compound  symmetry  case  method  volume [Å³ per atom]  measured
rock-salt HgTe  Fm-3m  -  DFT-PBEsol  27.1  HgTe (F-43m): volume 33.50 Å³/atom (diffraction)
Ba₂PCl  R-3m  +1.5% biaxial strain in the (10-10) plane  DFT-PBEsol  34.6  unstrained Ba2PCl (R-3m): volume 35.15 Å³/atom (diffraction)
ordered Ge₀.₃Si₀.₇  Imm2  -1.5% biaxial strain in the (001) plane  DFT-r2SCAN  20.4  -
ordered ZnS₀.₇₅Se₀.₂₅  P3m1  -  PET-OMAD-S (machine-learned potential)  20.0  -
CaPbSn₂O₆  Amm2  at 8 GPa  DFT-PBE  12.9  -
δ-TiN  -  at 3 GPa  DFT-PBEsol  9.2  TiN (Fm-3m) at ambient pressure: volume 9.49 Å³/atom (diffraction)
cubic Cd₂SnO₄  -  -  DFT-PBE  14.3  Cd2SnO4 (Pbam): volume 12.51 Å³/atom (diffraction)
La₃FeAl₂O₉  P4/mmm  -  PET-OMat-S (machine-learned potential)  11.2  -
TiNbN₂  Pmm2  -  DFT-r2SCAN  10.3  -
HfZrTiGeO₈  I-4  +1% biaxial strain in the (001) plane  DFT-PBE  10.9  -
Ge2N2O  Cmc21  -  MACE-MPA-0 (machine-learned potential)  14.2  volume 13.68 Å³/atom (diffraction)
Zn₂AsBr  R3m  -  DFT (LDA)  23.5  -
SnSi₅C₆  Pm  -0.75% biaxial strain in the (001) plane  DFT-PBEsol  11.1  -
HfTaC2  P-4m2  -  DFT-PBEsol  14.6  -
ordered In₀.₅GaAl₀.₅O₃  R3  +0.5% biaxial strain in the (0001) plane  DFT-PBE  10.5  -
ordered In₀.₅Ga₀.₅Se  I222  +2.4% biaxial strain in the (001) plane  DFT-PBEsol  25.1  -
Pb3Sn2MgS6  P4mm  at 0.5 GPa  DFT (LDA)  22.9  -
MgCdZn2O4  P3m1  +2.25% biaxial strain in the (0001) plane  DFT-r2SCAN  13.2  -
ordered Sc₀.₂₅In₀.₅Ga₀.₂₅N  Cm  -  PET-OMAD-S (machine-learned potential)  14.1  -
ordered Hf₀.₅Ti₀.₅N  Pmmn  at 4.5 GPa  DFT-PBE  10.5  -
ordered In₀.₂₅Ga₀.₇₅Te  P3m1  +1% biaxial strain in the (0001) plane  PBE+D3(BJ)  31.6  -
Pd₂AuBi  Fm-3m  -  DFT-PBE  18.7  -
ordered Sn₀.₅Ge₀.₅  I-4m2  at 4 GPa  DFT-PBEsol  21.4  -
orthorhombic La₂TiO₅  -  -  DFT-PBEsol  15.2  volume 15.46 Å³/atom (293 K, diffraction)
ordered Hg₀.₅Zn₀.₅S  P3m1  +3% uniaxial strain along [11-20]  Stillinger-Weber (force field)  22.5  -
ordered Hf₀.₇₅Zr₀.₂₅S₂  Pmm2  -  DFT-PBEsol  19.7  -
Ba2SnTiO6  P4/mmm  -0.5% biaxial strain in the (110) plane  CHGNet 0.3.0 (machine-learned potential)  13.8  -
Fe₈Co₅Pd₃  Cmm2  -3% biaxial strain in the (001) plane  PET-OMat-S (machine-learned potential)  12.1  -
TiMoN₂  P-6m2  -  DFT-PBE  9.9  -
fluorite CaF₂  -  +1% uniaxial strain along [001]  PET-OMat-S (machine-learned potential)  14.1  unstrained CaF2 (Fm-3m): volume 13.50 Å³/atom (100 K, diffraction)
Ta₃CN₂  Imm2  -  DFT-PBEsol  11.5  -
CuCd  Pm-3m  -  DFT (LDA)  14.7  -